crystal, symmetry, case, method, remark, result, experiment
Ca4AuBi3, P4/mmm, -, r²SCAN+SOC, -, electronic DOS in a window of about ±0.4 eV centered on the Fermi energy 0.301 states/eV per atom, -
C40 chromium disilicide, #180, "point defect Ag_Si, 1 in 18", hybrid DFT (HSE06), -, calculated largest Eg near the Fermi energy 0.742 eV, undoped CrSi2 (P6222): band gap 0.35 eV
(11-20)-oriented rhombohedral KGdS2 surface, #166, 8.1 Å film, DFT (r2SCAN), -, net magnetic moment μ 1.75 μB/atom, -
(100)-oriented tetragonal TiPtAuCu surface, #119, 7.8 Å film, MGGAC, -, work function φ 5.02 eV, -
monoclinic LiYW2O8 (lithium yttrium tungstate), #13, -, hybrid DFT (HSE06), -, calculated largest Eg near the Fermi energy 5.117 eV; calculated energy separation between the highest filled and lowest empty states 5.117 eV, -
cubic perovskite rubidium cadmium trifluoride, -, "point defect Ga_Cd, 1 in 7", hybrid DFT (HSE06), -, calculated largest Eg near the Fermi energy 4.906 eV; calculated energy separation between the highest filled and lowest empty states 0.000 eV, -
trigonal TiNb3Co8, #156, -, DFT (r2SCAN), doubtful, lattice parameter a 4.784 Å; lattice parameter c 7.785 Å, -
rhombohedral TiSnPtS6, #146, "free-standing 2D crystal, 4 layers", HSEsol, "doubtful: the cells may differ in a second way, such as a distortion that only some of them made, so their differences needn't come from the stated change", calculated E_gap 1.52 eV, -